{"compound": "CF5NS2", "space_group": "P-1", "system": "+2% biaxial strain in the (100) plane, other dimensions held", "method": "r²SCAN0", "theoretical minimum vertical band gap [eV]": 5.803}
{"compound": "gurimite (barium orthovanadate)", "system": "-2% biaxial strain in the (0001) plane", "method": "HSE06", "theoretical minimum vertical band gap [eV]": 5.680, "strain energy [meV per atom]": 5.591, "mean in-plane stress (negative in compression) [GPa]": -2.643, "experiment": "unstrained Ba3V2O8 (R-3m): band gap = 3.57 eV (powder, UV-vis diffuse reflectance)"}
{"compound": "arsenous chloride", "space_group": "R-3", "method": "HSE06+D3", "theoretical minimum vertical band gap [eV]": 5.100}
{"compound": "Si2C3", "space_group": "C2/m", "method": "HSE06", "theoretical minimum vertical band gap [eV]": 2.572, "median energy of optical excitations [eV]": 7.115}
{"compound": "MnCoF6", "space_group": "R-3", "method": "r²SCAN+rVV10", "theoretical minimum vertical band gap [eV]": 0.953}
{"compound": "C4H10N2O4", "space_group": "Pccn", "method": "r²SCAN+D3(BJ)-ATM", "theoretical minimum vertical band gap [eV]": 5.668}
{"compound": "copper zinc silicon selenide", "space_group": "Pmn2_1", "system": "at 0.5 GPa", "method": "LDA", "theoretical minimum vertical band gap [eV]": 0.561, "experiment": "Cu2ZnSiSe4 (wurtz-stannite, Pmn21) at ambient pressure: smallest direct gap = 2.35 eV (300 K)"}
{"compound": "OsIn3", "space_group": "P4_2/mnm", "method": "HSE06", "theoretical minimum vertical band gap [eV]": 1.267, "hole eff. mass (directional harmonic avg.) [m_0]": 0.462}
{"compound": "ZrSn2S2Se4", "space_group": "Cm", "method": "ωB97X", "theoretical minimum vertical band gap [eV]": 5.840}
{"compound": "C2BrNO", "space_group": "P-1", "system": "on the lattice of C2ClNO", "method": "r²SCAN+rVV10", "theoretical minimum vertical band gap [eV]": 2.812}
{"compound": "AlGaPbBr6", "space_group": "R3", "system": "+1% uniaxial strain along [11-20]", "method": "vdW-DF-C09", "theoretical minimum vertical band gap [eV]": 2.771}
{"compound": "CsBaP", "space_group": "F-43m", "method": "HSE06", "theoretical minimum vertical band gap [eV]": 1.694, "median energy of optical excitations [eV]": 4.309}
{"compound": "Ba2TiSnO6", "space_group": "Fm-3m", "system": "-2.25% biaxial strain in the (001) plane", "method": "WC", "theoretical minimum vertical band gap [eV]": 3.212}
{"compound": "HfSe3", "space_group": "Cmcm", "method": "LDA", "remark": "doubtful: the gap is so narrow that the bands may be crossed or inverted", "theoretical minimum vertical band gap [eV]": 0.413}
{"compound": "gold trichloride", "space_group": "P2_1/c", "system": "+0.75% biaxial strain in the (001) plane", "method": "revPBE0", "theoretical minimum vertical band gap [eV]": 3.277, "median energy of optical excitations [eV]": 7.884}
{"compound": "GaAl6Sb4As3", "space_group": "R3m", "system": "+3% biaxial strain in the (0001) plane", "method": "SCAN0", "theoretical minimum vertical band gap [eV]": 1.528}
{"compound": "ordered SnSe1.25S0.75", "space_group": "Pm", "method": "optB86b-vdW", "theoretical minimum vertical band gap [eV]": 0.699}
{"compound": "ordered AlP0.8Sb0.2", "space_group": "R3m", "method": "OFR2", "theoretical minimum vertical band gap [eV]": 0.952}
{"compound": "LaInS2", "space_group": "R-3m", "system": "+1.5% biaxial strain in the (0001) plane", "method": "PBEsol", "theoretical minimum vertical band gap [eV]": 1.775}
{"compound": "2H delafossite YCuO2", "system": "-3% biaxial strain in the (0001) plane", "method": "GW (G0W0 from r²SCAN)", "theoretical minimum vertical band gap [eV]": 3.693, "median energy of optical excitations [eV]": 7.958}
{"compound": "Ga3N2Sb", "space_group": "R32", "method": "optB88-vdW", "theoretical minimum vertical band gap [eV]": 1.276}
{"compound": "H2Pb2O3", "space_group": "P-3m1", "method": "HSE06", "theoretical minimum vertical band gap [eV]": 2.024}
{"compound": "C6H4Br2O2Te", "space_group": "Pc", "method": "r²SCAN+rVV10", "theoretical minimum vertical band gap [eV]": 2.458}
{"compound": "chalcopyrite CdSiAs2", "space_group": "I-42d", "system": "-2.25% biaxial strain in the (100) plane, other dimensions held", "method": "revM06", "theoretical minimum vertical band gap [eV]": 2.882, "experiment": "unstrained CdSiAs2 (I-42d): band gap = 1.6 eV"}